First-principles data

formula; space group; system; measured; method; remark; result
Al2GaP3; P3m1; -1.6% biaxial strain in the (0001) plane; -; LDA; -; strain normal to the (0001) plane 0.880 %
CoHfNiSi2; P4_2/mmc; -; -; MACE-MPA-0 (machine-learned potential); -; "transverse speed of sound in a polycrystal 3.180 km/s; elastic Debye temperature 442.6 K"
IrNa2O3; C2/m; -; -; SevenNet-0 (machine-learned potential); -; volume 11.8 Å³/atom
AlO6Sc3; R3; -; -; RPBE; -; "shear modulus (Hill average) 83.94 GPa; Young's modulus (Hill average) 216.0 GPa; elastic constant C11 313.1 GPa; elastic constant C12 142.2 GPa; elastic constant C13 96.18 GPa"
CdIn4MgSe8; F-43m; -; -; PBE; -; hole mass (harmonic mean over directions) 0.892 m_e
FePb2TaO6; Fm-3m; -3% uniaxial strain along [001]; -; PET-OMat-S (machine-learned potential); not the ground state; volume 12.6 Å³/atom
Al2GaInSb4; Pmm2; -; -; revPBE; -; energy of formation -0.18 eV/atom
ordered InTe0.5Se0.5; Cm; -1.6% uniaxial strain along [100]; -; PBE+D3(BJ); doubtful: the gap is so narrow that the bands may be inverted; mean electron mass 0.06 m_e
CrCl6; Im-3m; on the lattice of MoCl6; -; rev-vdW-DF2; doubtful: the smearing may have much effect on the result; net moment 0.01 μB/atom
hexagonal-diamond Ge; -; at 4.5 GPa; -; GFN1-xTB (tight binding); -; lowest optical phonon at the zone centre (negative if imaginary) 40.96 cm⁻¹
Mo2P4TaW; Pmm2; -0.8% biaxial strain in the (001) plane; -; revPBE; -; density of states within about 0.2 eV of the Fermi level 0.376 states/eV per atom
PbSb2Se2Te2; -; sheet; -; PBE; -; mean in-plane Young's modulus of the sheet 74.12 N/m
Hf2NbO9Sr3; P4/mmm; -; -; SevenNet-0 (machine-learned potential); without LO-TO splitting; top optical phonon 697 cm-1
CaO6Sn2Sr; P4/mmm; -; -; PBEsol; -; "elastic constant C33 313.7 GPa; elastic constant C44 71.86 GPa; Poisson's ratio (Hill average) 0.266; longitudinal speed of sound in a polycrystal 6.912 km/s; transverse speed of sound in a polycrystal 3.901 km/s; elastic Debye temperature 546.4 K"
Pt4SSe4Te3; Cm; +3.6% biaxial strain in the (001) plane, other dimensions held; -; PBE+D3(BJ); doubtful; density of states within about 0.4 eV of the Fermi level 0.327 states/eV per atom
WSe2; -; sheet; -; HSE06@PBE; -; ionization energy 5.26 eV
BiS3Sb; C2/m; on the lattice of BiSbSe3; -; HSE06; -; calculated band gap 1.55 eV
Ni3Pb2S2; R-3m; +2% biaxial strain in the (0001) plane; unstrained Ni3Pb2S2 (R-3m): volume = 17.51 Å³/atom (diffraction); PET-OMat-S (machine-learned potential); -; volume 18.7 Å³/atom
Ba2O6ScTa; Pmm2; -; Ba2O6ScTa (Fm-3m): band gap = 4.66 eV (powder, diffuse reflectance); GW (G0W0@PBE); -; calculated smallest direct gap 2.968 eV
MoWO6; P4/mmm; +0.5% biaxial strain in the (001) plane; -; r2SCAN; -; "energy relative to the unstrained cell 1.429 meV/atom; mean in-plane stress, positive in tension 3.284 GPa"
MnZnTiO4; Imma; -0.75% uniaxial strain along [001]; -; SevenNet-0 (machine-learned potential); -; volume 11.6 Å³/atom
O4TiW; Cmmm; +2% uniaxial strain along [010]; -; PBE; -; volume 11.2 Å³/atom
Mo2P4ReTa; Pmm2; +2% biaxial strain in the (001) plane, other dimensions held; -; PET-MAD-S 1.6 (machine-learned potential); -; "energy relative to the unstrained cell 17.84 meV/atom; mean in-plane stress, positive in tension 9.357 GPa"
TeZn; -; -; shear modulus = 23.5 GPa, Young's modulus = 61.3 GPa (bulk sample, nanoindentation), C11 = 72.2 GPa (cubic), C12 = 40.7 GPa (300 K), C44 = 31.15 GPa (cubic, single crystal, 298 K, constant E); r2SCAN; -; "shear modulus (Hill average) 25.92 GPa; Young's modulus (Hill average) 66.26 GPa; elastic constant C11 72.32 GPa; elastic constant C12 38.58 GPa; elastic constant C44 34.56 GPa"
Se2Te2VW; P-6m2; on the lattice of TaWSe2Te2; -; LDA; -; "density of states within about 0.2 eV of the Fermi level 0.508 states/eV per atom; spin polarisation near the Fermi level -37.01 %; largest spin moment on one atom 0.670 μB"
cubic CsPbBr3; Pm-3m; -; volume = 40.45 Å³/atom (diffraction); vdW-DF2; -; volume 45.2 Å³/atom
AlAs3GaIn; P3m1; -; -; PET-MAD-S 1.6+D3(BJ) (machine-learned potential); without LO-TO splitting; top optical phonon 368 cm-1
CuLiO6Os2; R32; -; -; MACE-MPA-0 (machine-learned potential); -; lowest optical phonon at the zone centre (negative if imaginary) -198.3 cm⁻¹
InLi3O2; Cmme; -; -; SevenNet-0 (machine-learned potential); doubtful: it relaxed to a cell whose proportions differ from the given one's by over 8%; energy of formation -1.31 eV/atom
Ba2FeO6Ta; P4/mmm; -; -; PET-OMat-S (machine-learned potential); -; lowest optical phonon at the zone centre (negative if imaginary) 58.40 cm⁻¹
Bi2GdIO4; P4/mmm; at 6 GPa; -; PBEsol; -; largest spin moment on one atom 6.773 μB
CCrNTi; P4/mmm; -; -; revPBE; not the ground state; net moment 0.60 μB/atom